First-principles data

MACE-MPA-0 (machine-learned potential) predicts that trigonal Mg$_{3}$Si$_{2}$GeAs$_{6}$ (space group P31m, no. 157) has a V/N of 25.7 Å³ per atom.
PBE gives hexagonal close-packed K a K$_{0}$ of 4 GPa. Experiment gives K (phase not stated) a bulk modulus of 3.2 GPa (measurement temperature between 1 and 300 K).
PBEsol predicts that monoclinic In$_{2}$GeHfO$_{7}$ (space group Cm, no. 8) (+1.5% isotropic strain within the (001) plane) (remark: doubtful) has a reciprocal of the direction-averaged inverse hole effective mass of 2.148 m_0.
MACE-MPA-0 (machine-learned potential) predicts that tetragonal perovskite SrSnO$_{3}$ has a V/N of 13.7 Å³ per atom. When SrSnO3 (Pnma) is measured, the volume is 13.07 Å³/atom (diffraction).
HSE06@PBE predicts that tetragonal ordered Ge$_{0.5}$Si$_{2.5}$N$_{4}$ (space group I$\bar{4}$, no. 82) (-0.8% isotropic strain within the (001) plane) has a computed E$_{g}$ of 5.20 eV.
PET-OMat-S (machine-learned potential) gives SiO2 (space group P6422) (+4.5% uniaxial strain along [1-100], other dimensions held) a ΔE vs. the undeformed cell of 17.44 meV/atom and a uniaxial stress (tension positive) of 8.850 GPa.
PBEsol predicts that orthorhombic TaCo$_{2}$Ni (space group Pmm2, no. 25) (remark: doubtful: it includes the strain energy of another functional's geometry) has a formation energy of -0.08 eV per atom.
PBE predicts that orthorhombic SbScS$_{2}$Te (space group Imm2, no. 44) has a reciprocal of the direction-averaged inverse hole effective mass of 0.759 m_0.
PBE+D3 predicts that BaCaF2Br2 (space group R3m) has a V/N of 25.6 Å³ per atom.
PBE predicts that tetragonal CaIn$_{2}$Se$_{4}$ (space group I$\bar{4}$2m, no. 121) has a formation energy of -0.89 eV per atom.
WC predicts that hexagonal HfMn$_{2}$ (space group P6$_{3}$/mmc, no. 194) has a computed E$_{g}$ of 0.00 eV.
MACE-MPA-0 (machine-learned potential) predicts that monoclinic Mg$_{3}$CuO$_{4}$ (space group C2/m, no. 12) has a lowest optical-branch frequency at the BZ center (negative for an imaginary mode) of 134.3 cm^-1.